PBEsol gives Al4Cu2WNb (C2) an electronic DOS in a window of about ±0.4 eV centered on the Fermi energy of 0.595 states/eV per atom.
PBEsol gives Co5Al7 (Amm2) an electronic DOS in a window of about ±0.4 eV centered on the Fermi energy of 0.818 states/eV per atom, a spin polarisation in the vicinity of the Fermi level of -10.89 % and a largest local magnetic moment (spin contribution) of 0.317 μB.
LDA predicts that TiNb3Se8 (P-3m1) has an electronic DOS in a window of about ±0.4 eV centered on the Fermi energy of 0.519 states/eV per atom.
r²SCAN gives monoclinic Cu$_4$AlInS$_6$ (Cm) (+2% uniaxial strain along [001], other dimensions held) an electronic DOS in a window of about ±0.4 eV centered on the Fermi energy of 0.540 states/eV per atom, an E$_{strain}$ of 3.018 meV/atom and a uniaxial normal stress (compression negative) of 2.464 GPa.
PBEsol predicts that monoclinic MnCo$_2$Bi$_3$S$_6$ (C2/m) has an electronic DOS in a window of about ±0.4 eV centered on the Fermi energy of 0.532 states/eV per atom, a spin polarisation in the vicinity of the Fermi level of -40.50 % and a largest local magnetic moment (spin contribution) of 2.203 μB.
vdW-DF predicts that trigonal PdTeSe (P$\bar{3}$m1) has an electronic DOS in a window of about ±0.4 eV centered on the Fermi energy of 0.461 states/eV per atom.
LDA gives Hf2FeNi9 (P4/mmm) an electronic DOS in a window of about ±0.4 eV centered on the Fermi energy of 0.551 states/eV per atom, a spin polarisation in the vicinity of the Fermi level of -20.28 % and a largest local magnetic moment (spin contribution) of 3.023 μB.
TM gives vanadium iron arsenide (VFeAs2) (Pmc21) (udud magnetic order) an electronic DOS in a window of about ±0.4 eV centered on the Fermi energy of 0.736 states/eV per atom, a largest local magnetic moment (spin contribution) of 1.263 μB and an energy referenced to the calculation started from parallel spins of 29.41 meV per Fe atom.
rev-vdW-DF2 gives trigonal TaMo$_3$S$_7$Te (P3m1) (+2.25% shear strain between [11-20] and [1-100]) an electronic DOS in a window of about ±0.4 eV centered on the Fermi energy of 0.258 states/eV per atom, an E$_{strain}$ of 2.257 meV/atom and a σ$_{shear}$ of 1.663 GPa.
PBEsol+D3(BJ) gives trigonal Sn$_3$SSe$_3$Te$_2$ (P3m1) (P3m1 order with 25% unlike pairs) an electronic DOS in a window of about ±0.4 eV centered on the Fermi energy of 0.276 states/eV per atom.
BLYP predicts that orthorhombic HfZrTaNbSn$_2$ (Aem2) has an electronic DOS in a window of about ±0.4 eV centered on the Fermi energy of 0.621 states/eV per atom.
HSE06 gives YLu2Sc3Pd6 (Immm) (+1% uniaxial strain along [001]) an electronic DOS in a window of about ±0.4 eV centered on the Fermi energy of 0.502 states/eV per atom, an E$_{strain}$ of 0.614 meV/atom and a uniaxial normal stress (compression negative) of 0.964 GPa.
PBEsol predicts that orthorhombic silver gallium telluride (AgGaTe$_2$) (Amm2) has an electronic DOS in a window of about ±0.4 eV centered on the Fermi energy of 0.267 states/eV per atom.
HSE06 predicts that monoclinic CoPd$_4$In$_3$ (P2/m) (+0.8% biaxial strain in the (001) plane) has an electronic DOS in a window of about ±0.4 eV centered on the Fermi energy of 0.267 states/eV per atom and a largest local magnetic moment (spin contribution) of 1.988 μB.
r²SCAN gives Ag2CuAu9 (C2/m) (+0.75% biaxial strain in the (100) plane) an electronic DOS in a window of about ±0.4 eV centered on the Fermi energy of 0.256 states/eV per atom, an E$_{strain}$ of 0.989 meV/atom and a mean in-plane stress (negative in compression) of 1.165 GPa.
r²SCAN predicts that monoclinic NbRu$_3$O$_8$ (C2/m) (+2% biaxial strain in the (001) plane, other dimensions held) has an electronic DOS in a window of about ±0.4 eV centered on the Fermi energy of 0.678 states/eV per atom, an E$_{strain}$ of 14.68 meV/atom and a mean in-plane stress (negative in compression) of 10.90 GPa.
PBEsol gives Zr5As4 (P63/mcm) (on the lattice of Zr5Sb4) an electronic DOS in a window of about ±0.4 eV centered on the Fermi energy of 0.626 states/eV per atom.
r²SCAN predicts that cubic CaFe$_7$O$_{12}$ (Im$\bar{3}$) (on the lattice of CaZn7O12) has an electronic DOS in a window of about ±0.4 eV centered on the Fermi energy of 0.343 states/eV per atom, a spin polarisation in the vicinity of the Fermi level of -28.28 % and a largest local magnetic moment (spin contribution) of 3.963 μB.
OFR2 predicts that trigonal Ca$_3$Zn$_2$Ga (P$\bar{3}$m1) has an electronic DOS in a window of about ±0.4 eV centered on the Fermi energy of 0.563 states/eV per atom.
r²SCAN predicts that PdGe2 (Cmce) (+3% uniaxial strain along [001]) has an electronic DOS in a window of about ±0.4 eV centered on the Fermi energy of 0.347 states/eV per atom, an E$_{strain}$ of 6.029 meV/atom and a uniaxial normal stress (compression negative) of 3.519 GPa.
r²SCAN predicts that AgPSe (Pnma) (+1.6% biaxial strain in the (001) plane) has an electronic DOS in a window of about ±0.4 eV centered on the Fermi energy of 0.135 states/eV per atom, an E$_{strain}$ of 2.258 meV/atom and a mean in-plane stress (negative in compression) of 0.997 GPa.
Experimentally, unstrained Cr2Se3 (R-3) has an ordered moment of 2.6 μB (for Cr, 6.5 K, quoted from the magnetic structure study of Adachi et al.). PBEsol gives Cr2Se3 (P-31c) (+2% biaxial strain in the (0001) plane) an electronic DOS in a window of about ±0.4 eV centered on the Fermi energy of 0.346 states/eV per atom, a spin polarisation in the vicinity of the Fermi level of 79.49 %, a largest local magnetic moment (spin contribution) of 2.992 μB, an E$_{strain}$ of 5.571 meV/atom and a mean in-plane stress (negative in compression) of 2.359 GPa.
WC predicts that monoclinic PbSn$_4$HgSe$_6$ (P2/m) (+1% biaxial strain in the (010) plane) has an electronic DOS in a window of about ±0.4 eV centered on the Fermi energy of 0.201 states/eV per atom.
r²SCAN gives tetragonal RuAu$_7$ (I4/mmm) an electronic DOS in a window of about ±0.4 eV centered on the Fermi energy of 0.557 states/eV per atom and a largest local magnetic moment (spin contribution) of 1.758 μB.
PBEsol gives Ba4CuAgAu2O8 (I4/mmm) (at 5 GPa) (remark: doubtful: the average over energy may be far from the value at the Fermi level itself, and can even change the other way) an electronic DOS in a window of about ±0.4 eV centered on the Fermi energy of 0.600 states/eV per atom.
WC predicts that Sr3TiFe2O9 (P4/mmm) has an electronic DOS in a window of about ±0.4 eV centered on the Fermi energy of 0.207 states/eV per atom, a spin polarisation in the vicinity of the Fermi level of -27.15 % and a largest local magnetic moment (spin contribution) of 2.756 μB.
optB88-vdW gives rhombohedral Ba$_2$CoB$_2$O$_6$ (R$\bar{3}$m) (+3.6% biaxial strain in the (0001) plane) (remark: doubtful: the average over energy may be far from the value at the Fermi level itself, and can even change the other way) an electronic DOS in a window of about ±0.4 eV centered on the Fermi energy of 0.329 states/eV per atom.
vdW-DF2 predicts that triclinic AgSb$_2$Br$_{12}$ (P$\bar{1}$) has an electronic DOS in a window of about ±0.4 eV centered on the Fermi energy of 0.940 states/eV per atom.
r²SCAN gives monoclinic Cu$_2$ZnSnS$_3$Se (Cc) (+3% biaxial strain in the (001) plane, other dimensions held) an electronic DOS in a window of about ±0.4 eV centered on the Fermi energy of 0.316 states/eV per atom, an E$_{strain}$ of 15.87 meV/atom and a mean in-plane stress (negative in compression) of 3.923 GPa.
MS2 gives trigonal Rh$_2$AlIn (P$\bar{3}$m1) an electronic DOS in a window of about ±0.4 eV centered on the Fermi energy of 0.409 states/eV per atom.
MS1 predicts that trigonal Ti$_3$TaAl$_2$N$_2$ (P$\bar{3}$m1) (-1.5% uniaxial strain along [11-20]) has an electronic DOS in a window of about ±0.4 eV centered on the Fermi energy of 0.355 states/eV per atom.
r²SCAN gives Ba8Cu3Au3Zn2 (Fmm2) (Fmm2 order with 25% unlike pairs) an electronic DOS in a window of about ±0.4 eV centered on the Fermi energy of 0.743 states/eV per atom and an energy relative to the Fmm2 ordering with 100% unlike pairs of -1.153 meV/atom.